## Au3NbS2Te2 in Cmm2
r²SCAN+rVV10 results
computed band gap: 0.00 eV

## CaSrHf2O6 in Amm2
PBE0@PBE results
computed band gap: 6.43 eV

## Ga2PAs in Cmm2
GLLB-SC results
computed band gap: 1.95 eV
measured: Ga2PAs (alloy, F-43m): band gap 2.0 eV (300 K)

## C40 tantalum digermanide, biaxially strained by -3% in the (10-10) plane
PBE results
computed band gap: 0.00 eV
measured: unstrained TaGe2 (C40, P6222): band gap 0 eV (a metal, no gap)

## ZnSnO2 in P2_1/m
HSE06@PBE results
computed band gap: 1.70 eV

## BaI2 in Pnma
HSE06@PBE results
computed band gap: 4.11 eV

## In4Al2P3Sb3 in P3m1
PBE0 results
computed band gap: 0.88 eV

## TiTaNb2Ru4 in Amm2, external pressure of 2 GPa
MS2 results
computed band gap: 0.00 eV

## indium monotelluride, sheet, ε_biax = +2% in plane
PBE0@PBE results
computed band gap: 2.18 eV

## sphalerite zinc(II) selenide
HSE06@PBE results
computed band gap: 2.38 eV
measured: band gap 2.7 eV (zincblende, 298 K)

## W4S7Se in P3m1, external pressure of 0.5 GPa
TASK results
computed band gap: 0.95 eV

## TaSbO5 in Pm
PBE0 results
computed band gap: 3.78 eV

## lead titanium oxide in Pm-3m, at the lattice parameters of PbHfO3
WC results
computed band gap: 1.52 eV

## tausonite (strontium titanium oxide)
HSE06 results
computed band gap: 3.33 eV
measured: band gap 3.2 eV (powder, photoelectrochemical photocurrent spectrum)

## SnSi7C8 in Cm
PBE0@PBE results
computed band gap: 3.19 eV

## CsCl-type cesium bromide in Pm-3m
GW (G0W0 from PBE) results
computed band gap: 6.92 eV
measured: band gap 7.3 eV